Calculated properties

formula  space group  case  lab value  method  remark  result
Be2Ir4GaAl intermetallic  R-3m  Al-site Si (SiAl), substituted fraction x = 1/4  -  MACE-MPA-0 (machine-learned potential)  -  substitution energy 0.03 eV
strontium gold silicide (SrAuSi3)  I4mm  Au-site In (InAu), substituted fraction x = 1/5  -  vdW-DF-C09  -  DOS within ~0.4 eV of E_F 0.257 states/eV per atom
BST50 (BaSrTi2O6)  Cm  neutral interstitial O (O_i), 30-atom simulation cell, with respect to the elemental phases  -  SevenNet-l3i5 (machine-learned potential)  -  ΔE_f 1.40 eV
hafnium zirconium titanium oxide (HfZrTi2O8)  Pm  -  -  HSE06 hybrid DFT  -  calculated energy gap 4.49 eV
SnSiO4  C2221  neutral Si vacancy, 24-atom cell  -  WC  -  total magnetic moment per cell 4 μB; maximum local spin moment 1.117 μB
aluminum antimonide (AlSb)  -  -  shear modulus 31.1 GPa (zincblende, isotropic polycrystal average), Young's modulus 79.4 GPa (zincblende, isotropic polycrystal average), C11 89.4 GPa (cubic ZnS structure), C12 44.27 GPa (single crystal, 300 K), C44 41.55 GPa (sphalerite, 300 K, ultrasonic wave propagation), Poisson's ratio 0.268 (isotropic average of measured elastic constants)  r2SCAN meta-GGA  -  G_Hill 32.66 GPa; Hill-averaged Young's modulus 82.05 GPa; elastic modulus C11 86.55 GPa; elastic modulus C12 40.78 GPa; elastic modulus C44 41.46 GPa; Poisson's ratio (Hill) 0.256
InGaTe5  I-4  (100) surface, 7.9 Å film  -  DFT-LDA  -  VBM depth below vacuum 5.48 eV
tungsten molybdenum silicide (W3Mo2Si10)  C2/m  (100) surface plane, thickness t = 8.3 Å  -  r2SCAN meta-GGA  -  work function 4.51 eV
tantalum niobium carbide (Ta2NbC3)  I4/mmm  neutral C vacancy (VC) (next to 1 Nb and 5 Ta), 30-atom simulation cell, with respect to the elemental phases  -  SevenNet-0 (machine-learned potential)  -  ΔE_f 0.62 eV
tin germanide (SnGe)  F-43m  -  -  PET-OMAD-S (machine-learned potential)  -  volume 28.5 Å³/atom
ilmenite-type MnGeO3  R-3  -  a = 5.015, c = 14.331 Å (ilmenite)  GGA-PBEsol  -  a-axis lattice constant 5.021 Å; unit-cell edge length c 14.38 Å
indium aluminum oxide (InAl3O6)  R3  In-site Ge (GeIn), substituted fraction x = 1/4  -  GGA-PBEsol  -  a-axis lattice constant 4.952 Å; unit-cell edge length c 13.30 Å; mean dopant–neighbour distance over the 6 closest atoms 2.125 Å; per-atom volume change ΔV/V_0 -0.622 %
MoSeTe  Pm  sheet, number of layers: 1  -  DFT-LDA  doubtful  work function 4.95 eV
Sn2Se3S  -  Al substituting for Sn (next to 6 Se) in a sheet, 1 in 12  -  GGA-PBEsol  doubtful  calculated largest spacing between adjacent energy levels near the Fermi level 0.860 eV
KNaTe  Pnma  (001) surface, 14.1 Å film  -  HSE06@PBE  -  calculated energy gap 2.49 eV
zinc-blende gallium nitride (110) surface  -  thickness t = 11.2 Å  GaN (P63mc): electron affinity 4.1 eV (n-type)  r2SCAN meta-GGA  -  CBM depth below vacuum 4.21 eV
indium aluminum oxide (In3AlO6)  R3  -  -  HSE06@PBE  -  calculated energy gap 3.33 eV
NbMo intermetallic  Cmm2  neutral Nb vacancy (VNb) (site 1 of 3), supercell size: 24 atoms  -  r2SCAN meta-GGA  -  mean outward displacement of first-shell atoms from the defect site -0.022 Å; maximum change in position of a host atom 0.076 Å
LiMg7 intermetallic  P-6m2  biaxially strained by +0.5% in the (0001) plane  -  GGA-PBEsol  -  a-axis lattice constant 6.373 Å; unit-cell edge length c 5.049 Å
manganese rhodium phosphide (MnRhP4)  P2/m  neutral P antisite on the Mn site (PMn), supercell size: 24 atoms  -  DFT-LDA  -  mean outward displacement of first-shell atoms from the defect site 0.116 Å; maximum change in position of a host atom 0.177 Å
Pd2GeSi  Pmn21  -  -  DFT-LDA  doubtful: it includes the strain energy of another functional's geometry  ΔH_f -0.55 eV per atom
indium gallium aluminum oxide (InGa2AlO6)  R3  neutral Al antisite on the Ga site (AlGa) (site 2 of 2), 40-atom simulation cell, with respect to the elemental phases  -  revPBE+D3(BJ)  doubtful: it includes the strain energy of another functional's geometry  ΔE_f -2.98 eV
magnesium cadmium zinc oxide (MgCd2Zn3O6)  P3m1  neutral Cd vacancy (VCd) (site 2 of 2), 36-atom simulation cell, with respect to the elemental phases  -  DFT-LDA  -  ΔE_f 4.73 eV
copper indium telluride (CuInTe2)  P-4m2  sheet, 5-layer stack  -  PBE+D3(BJ)  -  average nearest-neighbour interatomic distance 2.798 Å; z_max − z_min of the atomic positions 27.34 Å; mean interlayer d-spacing 5.926 Å
ScBiO2S  P-6m2  neutral O vacancy (4-fold site), 30-atom cell, from the pure elements  -  r2SCAN meta-GGA  -  ΔE_f 3.69 eV
CaCl2-type titanium dioxide  -  biaxially strained by -1.5% in the (100) plane  unstrained TiO2 (phase not stated): band gap 3.0 eV (298 K)  HSE06 hybrid DFT  -  calculated largest spacing between adjacent energy levels near the Fermi level 3.355 eV; calculated electronic gap between occupied and empty levels 3.355 eV
2H-CuInO2  P63/mmc  (11-20) surface, 4.9 Å film  -  DFT-LDA  -  VBM depth below vacuum 4.91 eV
SSr2Te  P4/mmm  -  -  GGA-PBEsol  -  ⟨ε_∞⟩ 5.583; n_∞ (orientational average) 2.363
CoPd intermetallic  P6_3/mmc  (10-10) surface plane, thickness t = 4.6 Å  -  GGA-PBEsol  -  surface energy per unit area 1.83 J m⁻²
Al5As3PSb (010) surface  Imm2  thickness t = 4.1 Å  -  GGA-PBE  -  calculated min. direct gap 1.387 eV
CdGa3InMgO8  R3m  -  -  MS2  doubtful: it includes the strain energy of another functional's geometry  formation energy referenced to the R-3m phases of Mg2InGa3O8 and Cd2InGa3O8 10.73 meV per atom
InCu7O4  C2/m  -  -  GGA-PBE  -  calculated largest spacing between adjacent energy levels near the Fermi level 0.518 eV; calculated electronic gap between occupied and empty levels 0.518 eV